Simulation summary

PBEsol with independent particles and HSE06's gap, where absorption reaches 1 per μm run on Ba2SrUO6 [R-3], gap: HSE06, wavelength: 589, thickness: 500 finished: photon energy at which absorption reaches 1 per μm = 4.79 eV
r2SCAN with independent particles and HSE06's gap, where absorption reaches 1 per μm run on Cd3(SeO3)2(SeO4) [P21] (remark: by direct transitions alone, 0.16 eV above the indirect gap) finished: photon energy at which absorption reaches 1 per μm = 5.13 eV
r2SCAN with independent particles and HSE06's gap, where absorption reaches 1 per μm run on AlSnSbO6 [P312], gap: HSE06, wavelength: 589, thickness: 500 finished: photon energy at which absorption reaches 1 per μm = 3.65 eV
r2SCAN+rVV10 with independent particles and HSE06's gap, where absorption reaches 1 per μm run on BeSn2OF4 [P-1] (remark: by direct transitions alone, 0.20 eV above the indirect gap) finished: photon energy at which absorption reaches 1 per μm = 4.16 eV
an independent-particle absorption spectrum (r2SCAN+rVV10, shifted to HSE06's gap) run on PdBrCl [P21/c] (remark: by direct transitions alone, 0.05 eV above the indirect gap) finished: photon energy at which absorption reaches 1 per μm = 2.40 eV
r2SCAN+D4 with independent particles and r2SCAN+D4's gap, where absorption reaches 1 per μm run on ZrNI (zirconium nitride iodide) [R-3m] (remark: by direct transitions alone, 1.33 eV above the indirect gap) finished: photon energy at which absorption reaches 1 per μm = 2.32 eV
r2SCAN with independent particles and r2SCAN's gap, where absorption reaches 1 per μm run on Th(CN2)2 [I4/mmm], gap: own, wavelength: 589, thickness: 500 finished: photon energy at which absorption reaches 1 per μm = 3.56 eV
an independent-particle absorption spectrum (r2SCAN+D3, shifted to HSE06's gap) run on Rb3NbS4 [I-43m] finished: photon energy at which absorption reaches 1 per μm = 3.22 eV, electronic permittivity by independent particles = 4.13, spread of the onset of absorption between polarisations = 0.00 eV, calculated height of the onset of absorption above the band gap = 0.00 eV
r2SCAN with independent particles and HSE06's gap, where absorption reaches 1 per μm run on ordered GeTe0.5Se0.5 [Cm], gap: HSE06, wavelength: 589, thickness: 100 (remark: by direct transitions alone, 0.17 eV above the indirect gap) finished: photon energy at which absorption reaches 1 per μm = 0.97 eV
r2SCAN+rVV10 with independent particles and HSE06's gap, where absorption reaches 1 per μm run on Rb2SnI6 (rubidium hexaiodostannate) [Fm-3m] finished: photon energy at which absorption reaches 1 per μm = 1.27 eV
r2SCAN+rVV10 with independent particles and HSE06's gap, where absorption reaches 1 per μm run on TlNi2S3 [R-3m], gap: HSE06, wavelength: 589, thickness: 500 (remark: by direct transitions alone, 0.10 eV above the indirect gap) finished: photon energy at which absorption reaches 1 per μm = 1.31 eV
r2SCAN+rVV10 with independent particles and HSE06's gap, where absorption reaches 1 per μm run on NaCaTaS4 [Pnma] (remark: by direct transitions alone, 0.08 eV above the indirect gap) finished: photon energy at which absorption reaches 1 per μm = 3.67 eV
r2SCAN with independent particles and HSE06's gap, where absorption reaches 1 per μm run on SrCuScSe3 [Cmcm] (remark: by direct transitions alone, 0.35 eV above the indirect gap) finished: photon energy at which absorption reaches 1 per μm = 1.90 eV
r2SCAN with independent particles and r2SCAN's gap, where absorption reaches 1 per μm run on RbLi2Sb [Pmmn], gap: own, wavelength: 589, thickness: 500 finished: photon energy at which absorption reaches 1 per μm = 1.76 eV
r2SCAN+rVV10 with independent particles and HSE06's gap, where absorption reaches 1 per μm run on Ca2PI [R-3m] (remark: by direct transitions alone, 0.33 eV above the indirect gap) finished: photon energy at which absorption reaches 1 per μm = 2.69 eV
an independent-particle absorption spectrum (r2SCAN, shifted to HSE06's gap) run on Cu2ZnSnS4 [I-4] finished: photon energy at which absorption reaches 1 per μm = 1.36 eV, electronic permittivity by independent particles = 7.78, spread of the onset of absorption between polarisations = 0.07 eV, birefringence at 1550 nm = 0.024, refractive index at 1550 nm = 2.85, calculated height of the onset of absorption above the band gap = 0.05 eV; vs observed: electronic permittivity = 7 (room-temperature ellipsometry), refractive index = 2.812 (at 619.9 nm, 300 K, spectroscopic ellipsometry)